Formula	Space group	System	Method	Cell volume per atom [Å³/atom]	expt.
TaNb₄C₅	R3̄m, rhombohedral	under an applied pressure of 6 GPa	r2SCAN meta-GGA	11.0	-
Ba2BiTaO6	C2/m	-	DFT-LDA	15.2	-
Sr₆SnO₈	Fm3̄m, cubic	-	rigid-ion Morse (force field)	17.6	-
HfTiTe₄	C2/m, monoclinic	-	r²SCAN+D3(BJ)	28.9	-
SrTa₂O₆ (strontium metatantalate)	P4/mmm, tetragonal	biaxially strained by +1% in the (001) plane	r2SCAN meta-GGA	14.0	unstrained SrTa2O6 (Pnma): volume = 13.12 Å³/atom (diffraction)
ZrMoWN₃	Imm2, orthorhombic	-	N12	11.0	-
SeF₆ (selenium hexafluoride)	Im3̄m, cubic	under an applied pressure of 6 GPa	HSE06+D3	12.7	-
In9GaPb2	P4/mmm	+1.5% biaxial strain in the (010) plane	PET-OMat-S (machine-learned potential)	27.6	-
MgPd₄Au₄	I4/mmm, tetragonal	-	r2SCAN meta-GGA	16.2	-
BeZnSeTe	Pmm2	-2% biaxial strain in the (010) plane	r2SCAN meta-GGA	22.0	-
ScFe₆Ge₄	R3̄m, rhombohedral	moments aligned in the same direction	DFT-LDA	12.3	-
Pb₃HgS₄	P4/mmm, tetragonal	-	MS-B86bl	25.7	-
CrIr₄	I4/m, tetragonal	-	MACE-MPA-0 (machine-learned potential)	14.1	-
In₃Ga₃PAs₅	R3, rhombohedral	uniaxially strained by +0.5% along [0001]	vdW-DF2	28.7	-
CoPd₂PtTe₆	R3̄, rhombohedral	under an applied pressure of 0.5 GPa	MACE-MPA-0 (machine-learned potential)	23.5	-
zinc-blende mercury sulfide	-	-	DFT-LDA	24.5	volume = 25.05 Å³/atom (diffraction)
Mg₃Pd₄Ga₂	P3̄m1, trigonal	biaxially strained by +2.4% in the (0001) plane	r²SCAN+SOC	15.9	-
SrB2PbO6	R-3	+3% biaxial strain in the (0001) plane	HSE06 hybrid DFT	12.9	-
MgGeZn2O4	I-42m	-	r2SCAN meta-GGA	12.8	-
Zr6VSb2	P-62m	-	r²SCAN+rVV10	21.6	-
ZnPbTi₄N₂	P6̄m2, hexagonal	biaxially strained by +1.6% in the (0001) plane	HSE06 hybrid DFT	14.3	-
ZnHF	Pmn2₁, orthorhombic	-	CHGNet 0.3.0 (machine-learned potential)	10.5	-
TaNb₂Co₈Al	R3m, rhombohedral	ferromagnetic configuration	DFT (PBEsol)	12.0	-
PbSi₅CGe₅	P3m1, trigonal	-	r2SCAN meta-GGA	20.9	-